Q: What does HLE17 give for rhombohedral Ta2Si5C7 (space group R3m)?
A: The density of states within about 0.4 eV of the Fermi level is 0.251 states/eV per atom.

Task: estimate the DFT-r2SCAN result for hexagonal Ti3Co13 (space group P-6m2) (remark: doubtful).
Answer: density of states within about 0.4 eV of the Fermi level 0.750 states/eV per atom, spin polarisation near the Fermi level -69.63 % and largest spin moment on one atom 1.896 μB

Task: estimate the DFT-PBEsol result for Mo3Sb7 (space group Im-3m) (-1% uniaxial strain along [001]).
Answer: density of states within about 0.4 eV of the Fermi level 0.832 states/eV per atom, energy relative to the unstrained cell 0.959 meV/atom and uniaxial stress, positive in tension -1.343 GPa

Q: What does optB88-vdW give for wolframite-type iron tungstate ((001) in-plane biaxial strain of +1.5%)?
A: The density of states within about 0.4 eV of the Fermi level is 0.499 states/eV per atom, the spin polarisation near the Fermi level is -99.78 %, the largest spin moment on one atom is 3.572 μB, the energy relative to the unstrained cell is 3.907 meV/atom and the mean in-plane stress, positive in tension is 3.688 GPa.
When unstrained FeWO4 (P2/c) is measured, the ordered moment is 4.75 μB (for Fe, 30 K, neutron powder diffraction).

Q: What does DFT (LDA) give for VTi5ZrN7 (space group R3m)?
A: The density of states within about 0.4 eV of the Fermi level is 0.451 states/eV per atom.

Task: estimate the r2SCAN-L result for triclinic C4N5S3 (space group P-1) (P = 4 GPa).
Answer: density of states within about 0.4 eV of the Fermi level 0.154 states/eV per atom

Q: What does DFT-PBEsol give for monoclinic La2CuP2O (space group C2/m)?
A: The density of states within about 0.4 eV of the Fermi level is 0.122 states/eV per atom.

Task: estimate the DFT (LDA) result for orthorhombic Mo3VSe8 (space group Imm2).
Answer: density of states within about 0.4 eV of the Fermi level 0.365 states/eV per atom

Q: What does DFT-r2SCAN give for hexagonal Ta2Cr2AlC3 (space group P63/mmc) ((0001) in-plane biaxial strain of -1%)?
A: The density of states within about 0.4 eV of the Fermi level is 0.234 states/eV per atom, the spin polarisation near the Fermi level is 8.70 % and the largest spin moment on one atom is 1.684 μB.

Task: estimate the DFT-PBEsol result for tetragonal H4Pb2CuO4Br2 (space group P4mm) (cell parameters taken from H4Pb2CuO4Cl2).
Answer: density of states within about 0.4 eV of the Fermi level 0.092 states/eV per atom and largest spin moment on one atom 0.595 μB

Task: estimate the DFT-PBEsol result for Ni6SiGe (space group R-3m) (+1.5% uniaxial strain along [0001], other dimensions held).
Answer: density of states within about 0.4 eV of the Fermi level 0.672 states/eV per atom, energy relative to the unstrained cell 2.639 meV/atom and uniaxial stress, positive in tension 5.717 GPa

Q: What does r2SCAN+D3(BJ) give for hexagonal TiMo2TaS8 (space group P-6m2) (+1.6% [1-100] uniaxial strain, lateral dimensions fixed)?
A: The density of states within about 0.4 eV of the Fermi level is 0.298 states/eV per atom, the energy relative to the unstrained cell is 2.703 meV/atom and the uniaxial stress, positive in tension is 3.198 GPa.

Q: What does r2SCAN+D3(BJ) give for rhombohedral VSeS (space group R-3m)?
A: The density of states within about 0.4 eV of the Fermi level is 0.537 states/eV per atom, the spin polarisation near the Fermi level is 49.34 % and the largest spin moment on one atom is 1.155 μB.

Task: estimate the DFT (LDA) result for rhombohedral Pt3O8 (space group R-3) ((0001) in-plane biaxial strain of +2%).
Answer: density of states within about 0.4 eV of the Fermi level 0.640 states/eV per atom, energy relative to the unstrained cell 8.240 meV/atom and mean in-plane stress, positive in tension 5.658 GPa

Task: estimate the SCAN+rVV10 result for monoclinic Sc3RuCoAl3Ga (space group Pm) (Pm ordering, 67% unlike pairs).
Answer: density of states within about 0.4 eV of the Fermi level 0.527 states/eV per atom

Q: What does LAK give for orthorhombic NbMoTi2O8 (space group C222)?
A: The density of states within about 0.4 eV of the Fermi level is 0.187 states/eV per atom, the spin polarisation near the Fermi level is 77.54 % and the largest spin moment on one atom is 2.277 μB.

Q: What does WC give for hexagonal HgScAu (space group P63/mmc)?
A: The density of states within about 0.4 eV of the Fermi level is 0.560 states/eV per atom.

Q: What does DFT (LDA) give for monoclinic Fe3Co2PtNi6 (space group Pm)?
A: The density of states within about 0.4 eV of the Fermi level is 1.234 states/eV per atom, the spin polarisation near the Fermi level is -29.20 % and the largest spin moment on one atom is 2.584 μB.

Q: What does DFT-PBEsol give for orthorhombic tantalum digermanide (space group Pnma) (uniaxial strain ε = +1% along [100])?
A: The density of states within about 0.4 eV of the Fermi level is 0.463 states/eV per atom, the energy relative to the unstrained cell is 0.981 meV/atom and the uniaxial stress, positive in tension is 2.133 GPa.

Task: estimate the DFT-HSE06 result for monoclinic V2RuIrRh8 (space group C2/m) (+2.4% shear, axes [100] and [010]).
Answer: density of states within about 0.4 eV of the Fermi level 0.614 states/eV per atom

Q: What does DFT-r2SCAN give for orthorhombic Ta5Nb5Mn2 (space group Pmm2) (Pmm2 ordering, 41% unlike pairs)?
A: The density of states within about 0.4 eV of the Fermi level is 0.978 states/eV per atom and the energy relative to the Pmmm order is -2.842 meV/atom.

Task: estimate the DFT-HSE06 result for Sn5C (space group Fmmm).
Answer: density of states within about 0.4 eV of the Fermi level 0.231 states/eV per atom

Task: estimate the DFT-PBEsol result for trigonal Ba3MnBi2O9 (space group P-3m1).
Answer: density of states within about 0.4 eV of the Fermi level 0.117 states/eV per atom, spin polarisation near the Fermi level 21.95 %, shear modulus (Hill average) 73.28 GPa, Young's modulus (Hill average) 186.1 GPa, elastic constant C11 229.4 GPa and elastic constant C12 86.89 GPa

Task: estimate the DFT-r2SCAN result for tetragonal Ba4CuAgSb2O8 (space group I4/mmm).
Answer: density of states within about 0.4 eV of the Fermi level 0.286 states/eV per atom